First-principles data

With DFT-r2SCAN, we obtain for SrNi2Sb4 (I4/mmm) a bulk modulus of 60 GPa. With r2SCAN+rVV10, we obtain for Hg8Te (P4/m) a ratio of the second-greatest to the greatest of the three principal plasma energies of 0.59, a share of sunlight that a flat surface absorbs of 31 %, a transmittance of daylight through a film 10 nm thick of 23 %, a plasmonic quality −ε1/ε2 at 633 nm of 0.55, a reflectance at 633 nm of 65 % and a contrast of the reflectance between polarisations at 633 nm of 10 points. With r2SCAN+rVV10, we obtain for KNaAl2Sb8(102) (Pm) a surface energy of 0.6 J/m2. With DFT-HSE06, we obtain for Ti5WO13 (P-1) a volume of 11 Å³/atom. With DFT-r2SCAN, we obtain for ZnAlGeN3 (C222) (temperature: 300) a lattice thermal conductivity along c at 300 K by the Boltzmann equation in r2SCAN of 66.20 W/(m K) and a rise in the lattice thermal conductivity in r2SCAN at 300 K with one isotope of each element of 11.0 %. Calculations on SrCa6Pd3O12 (P1) with DFT-r2SCAN yield a density of 4.92 g/cm³, an energy above competing phases of 23 meV/atom and a cohesive energy of 5.04 eV/atom. With Meep, on r2SCAN with the gap of HSE06, we obtain for TaVIr2Ge2 (P-4m2) a wire-grid extinction ratio at 365 nm of 50.2 dB and a wire-grid transmittance at 365 nm of 60 %. With r2SCAN+rVV10, we obtain for ThCu2P2 (P-3m1) a density of 7.82 g/cm³, an energy above competing phases of 37 meV/atom and a cohesive energy of 5.21 eV/atom. Calculations on K3Fe2O4 (Fdd2) with r2SCAN+U yield a volume of 16 Å³/atom. Experimentally, K3Fe2O4 (Fddd) has a volume of 16.22 Å³/atom (diffraction). With r2SCAN+U, we obtain for AlCrV2O8 (P-1) a lead of parallel spins over the best other order of -1 meV per magnetic atom. With DFT-r2SCAN, we obtain for K4Na12In4GeTe12 (I23) a calculated least direct gap of 1.47 eV. Calculations on Sc3As2S (P63/mmc) (spin-orbit: if heavy) with phonons alone in r2SCAN, at 300 K yield a phonon-limited resistivity at 300 K of 24.47 μΩ cm and a mean free path of electrons at 300 K in r2SCAN, with any correction for spin-orbit coupling of 10.2 nm.